Simulation summary

MnCoNi2Al4 (P4/mmm, no. 123)
functional: PBEsol
V/N: 12 Å3/atom

ZnGa2S2TeSe (P1), +1.6% uniaxial strain along [001]
functional: PET-MAD-S 1.6 (machine-learned potential)
V/N: 24 Å3/atom

HfMnPd6 (P4/mmm, no. 123)
functional: LDA
V/N: 14 Å3/atom

Ni5CoPd3Pt (Pmm2)
functional: r2SCAN
V/N: 13 Å3/atom

Chevrel-phase Mo3Te4, [0001] axis strained uniaxially by -1%
functional: PET-MAD-S 1.6 (machine-learned potential)
V/N: 26 Å3/atom
experiment: unstrained Mo3Te4 (R-3): volume = 24.94 Å³/atom (293 K, diffraction)

C26H20N2O4S4 (C2/c, no. 15)
functional: SCAN+rVV10
remark: doubtful: the cell isn't fully relaxed
V/N: 10 Å3/atom
experiment: volume = 11.32 Å³/atom (293 K, diffraction)

CsRbAg2SSe (Amm2, no. 38)
functional: PET-MAD-S 1.6+D3(BJ) (machine-learned potential)
V/N: 36 Å3/atom

Pd2Si5GeP4 (P1, no. 1), [010] axis strained uniaxially by -3%
functional: CHGNet 0.3.0 (machine-learned potential)
V/N: 18 Å3/atom

VI3 (C2/m, no. 12)
functional: LDA
V/N: 32 Å3/atom

Au2CdGeS3Se (Cm, no. 8)
functional: HSE06
V/N: 24 Å3/atom

TaW4Mo5 (P4/mmm)
functional: r2SCAN
V/N: 16 Å3/atom

Fe4ZnGaN2 (P-6m2, no. 187)
functional: PBEsol
remark: doubtful: it relaxed to a cell whose proportions differ from the given one's by over 8%
V/N: 10 Å3/atom

HfOS (P213), -3% uniaxial strain along [001]
functional: r2SCAN
V/N: 15 Å3/atom

Hg2MgSTe2 (I-4m2), +1% biaxial strain in the (110) plane
functional: PET-OMat-S (machine-learned potential)
V/N: 33 Å3/atom

MnZn6Ga6 (C2/m, no. 12)
functional: PBEsol
V/N: 15 Å3/atom

Ta (Cccm, no. 66)
functional: HSE06
V/N: 19 Å3/atom
experiment: Ta (P-421m): volume = 18.34 Å³/atom (diffraction)

PtAgIr6 (P4/mmm, no. 123)
functional: optB88-vdW
V/N: 15 Å3/atom

SiGe (P-6m2, no. 187), (10-10) in-plane biaxial strain of +1.5%
functional: HSE06
V/N: 22 Å3/atom

SrLaGa8 (C2/m, no. 12), (001) in-plane biaxial strain of +0.5%
functional: PBEsol
V/N: 21 Å3/atom

PuNTe (P4/nmm, no. 129)
functional: SevenNet-l3i5 (machine-learned potential)
V/N: 19 Å3/atom

Pd2SnS6 (C2/m, no. 12)
functional: r2SCAN+D3(BJ)
V/N: 20 Å3/atom

BaSr2CaS4 (Cmmm, no. 65), (001) in-plane biaxial strain of -1%
functional: PBEsol
V/N: 27 Å3/atom

MgLiCuGeSTe3 (P1, no. 1)
functional: LDA
V/N: 26 Å3/atom

Au7Al (I4/mmm, no. 139)
functional: EAM (force field)
V/N: 17 Å3/atom

NbS (P-6m2), +0.75% biaxial strain in the (0001) plane
functional: SG4
V/N: 15 Å3/atom
experiment: unstrained NbS (P-6m2): volume = 15.55 Å³/atom (diffraction)

MgNa2SiSe4 (I-42m)
functional: PET-OMat-S (machine-learned potential)
V/N: 28 Å3/atom

Sr2Ca2As2Se (I4/mmm, no. 139), under 1 GPa
functional: r2SCAN
V/N: 31 Å3/atom

Ta3Cr2Mo4 (P-3m1), +1.5% uniaxial strain along [1-100]
functional: SevenNet-l3i5 (machine-learned potential)
V/N: 16 Å3/atom

RbAuF4 (P4/mmm), at 2.5 GPa
functional: PBEsol
V/N: 18 Å3/atom
experiment: RbAuF4 (I4/mcm) at ambient pressure: volume = 18.86 Å³/atom (diffraction)

LaCoH6 (R-3m, no. 166)
functional: BLYP
V/N: 9 Å3/atom

Sr12Si3GeO4 (Pm), -1.5% uniaxial strain along [001]
functional: PBEsol
V/N: 25 Å3/atom

MgZrCd (P4/nmm, no. 129)
functional: rSCAN
V/N: 22 Å3/atom